hexagonal La2O3, (11-20)-plane biaxial strain: -3%; r2SCAN; calculated band gap: 4.08 eV; vs measured: unstrained La2O3 (P-3m1): band gap 6.0 eV (approximate)
chalcopyrite CdSiAs2 (I-42d); AM05; lowest optical phonon at the zone centre (negative if imaginary): 47.23 cm⁻¹
W2Mo2SSe7 (P3m1), (0001) in-plane biaxial strain of -1.5%, no out-of-plane cell relaxation; GFN1-xTB (tight binding); calculated smallest direct gap: 1.279 eV
L12 LaTl3 (Pm-3m); LDA; density of states within about 0.2 eV of the Fermi level: 0.469 states/eV per atom; mean Fermi velocity: 7.165 10⁵ m/s; shear modulus (Hill average): 24.71 GPa; Young's modulus (Hill average): 65.03 GPa; elastic constant C11: 85.75 GPa; elastic constant C12: 45.47 GPa
NbSnSe2Te2 (P2/m); PBE; energy of formation: -0.39 eV/atom
ordered Zr0.5Ti0.5O2 (Cm), (010)-plane biaxial strain: -2.4%; PBEsol; lattice constant a: 12.38 Å; lattice constant b: 3.931 Å; lattice constant c: 6.621 Å; density: 4.371 g/cm³; mean distance to the nearest neighbour: 1.895 Å; shortest distance from Ti to its first shell of neighbours: 1.756 Å; vs measured: unstrained Zr0.5Ti0.5O2 (orthorhombic, Pbcn): density 5.15 g/cm³ (theoretical density from unit cell)
ordered CdSe0.25Te0.75 (Pmm2), (100)-plane biaxial strain: -4.5%; r2SCAN; longest distance from Te to its first shell of neighbours: 2.807 Å; strain normal to the (100) plane: 4.704 %
Cs2AgAsCl6 (P4/mmm); PET-MAD-S 1.6 (machine-learned potential); elastic constant C44: 10.85 GPa; Poisson's ratio (Hill average): 0.284; longitudinal speed of sound in a polycrystal: 3.451 km/s; transverse speed of sound in a polycrystal: 1.896 km/s; elastic Debye temperature: 205.6 K
ordered AlAs0.5Sb0.5 (F-43m), (001) in-plane biaxial strain of -1.5%, no out-of-plane cell relaxation; PBEsol; mean distance to the nearest neighbour: 2.505 Å; shortest distance from Al to its first shell of neighbours: 2.470 Å; longest distance from Al to its first shell of neighbours: 2.613 Å
PtCuAl2 (P21), sheared by +3.6% between the [100] and [010] axes; PBEsol; mean distance to the nearest neighbour: 2.526 Å; shortest distance from Cu to its first shell of neighbours: 2.515 Å; longest distance from Cu to its first shell of neighbours: 3.098 Å
ferroelectric LiNbO3; PET-OMat-S+D3(BJ) (machine-learned potential); volume: 10.7 Å³/atom; vs measured: volume 10.61 Å³/atom (293 K, diffraction)
fluorite-type PtSn2; PBE; density of states within about 0.2 eV of the Fermi level: 0.343 states/eV per atom; shear modulus (Hill average): 24.94 GPa; Young's modulus (Hill average): 68.36 GPa; elastic constant C11: 131.2 GPa; elastic constant C12: 66.61 GPa; elastic constant C44: 20.97 GPa
TiMo2SnTe8 (C2/m); SevenNet-0 (machine-learned potential); volume: 31.1 Å³/atom
LiGaO2 (Pna21); PBE0@PBE; calculated smallest direct gap: 5.582 eV; vs measured: band gap 5.6 eV (orthorhombic)
Cd3HgTe4 (P-43m), at 2 GPa; PBEsol; volume: 32.9 Å³/atom
PtNiGeSi (Pmn21); LDA; density: 10.62 g/cm³; mean distance to the nearest neighbour: 2.382 Å; lattice constant a: 3.478 Å; lattice constant b: 5.485 Å; lattice constant c: 5.809 Å; mean distance from the Pt site to its 10 nearest neighbours: 2.607 Å
Hf2ZrS6 (C2/m), (001) in-plane biaxial strain of +1%, no out-of-plane cell relaxation; PET-OMAD-S+D3(BJ) (machine-learned potential); energy relative to the unstrained cell: 2.015 meV/atom; mean in-plane stress, positive in tension: 1.596 GPa
ZnSe (P4/nmm), (001)-plane biaxial strain: +3%; r²SCAN+D3(BJ); energy relative to the unstrained cell: 8.405 meV/atom; mean in-plane stress, positive in tension: 1.955 GPa
h-BN, (0001)-plane biaxial strain: +2%; rev-vdW-DF2; strain normal to the (0001) plane: 0.325 %
PbHgSSe (P4/mmm); MACE-MPA-0 (machine-learned potential); energy of formation: -0.28 eV/atom
In3GaAl2N6 (Cm), -1% [100] uniaxial strain; HSE06@PBE; calculated smallest direct gap: 1.823 eV
Mg2SnSiO6 (Cm), same cell size and shape as Mg2SiGeO6; PBE (remark: doubtful); hole mass (harmonic mean over directions): 4.029 m_e
ZnSiN2 (R3m); PBEsol (remark: doubtful); energy of formation: -0.58 eV/atom
HfSO5 (Pnma); SevenNet-l3i5 (machine-learned potential) (remark: without LO-TO splitting); top optical phonon: 1147 cm-1
InB7N8 (Amm2); GLLB-SC; calculated band gap: 2.43 eV
HfTa3C2N2 (P3m1); SCAN (remark: doubtful: it includes the strain energy of another functional's geometry); energy of formation: -0.73 eV/atom
MgZnSi2O6 (R3), (10-10) in-plane biaxial strain of +1.5%, no out-of-plane cell relaxation; MACE-MPA-0 (machine-learned potential); energy relative to the unstrained cell: 4.938 meV/atom; mean in-plane stress, positive in tension: 5.479 GPa
In2GaSb3 (Imm2); PBE+D3; energy of formation: -0.13 eV/atom
GeCdSeTe (P-6m2), on the lattice of GeZnSeTe; rev-vdW-DF2; mean distance to the nearest neighbour: 2.719 Å; mean distance from the Cd site to its 3 nearest neighbours: 2.768 Å
rutile-type CoF2, (001)-plane biaxial strain: -1.5%; PBEsol; lattice constant a: 4.583 Å; lattice constant c: 3.214 Å; density: 4.770 g/cm³; mean distance to the nearest neighbour: 1.972 Å; shortest distance from F to its first shell of neighbours: 1.972 Å; longest distance from F to its first shell of neighbours: 2.047 Å; vs measured: unstrained CoF2 (P42/mnm): density 4.46 g/cm³ (298 K); unstrained CoF2 (rutile, P42/mnm): a = 4.7, c = 3.18 Å
CdSnS2 (P4mm), under 2 GPa pressure; SCAN (remark: doubtful); density of states within about 0.2 eV of the Fermi level: 0.140 states/eV per atom
CoNiCuAl (F-43m); MACE-MPA-0 (machine-learned potential) (remark: not the ground state); volume: 11.6 Å³/atom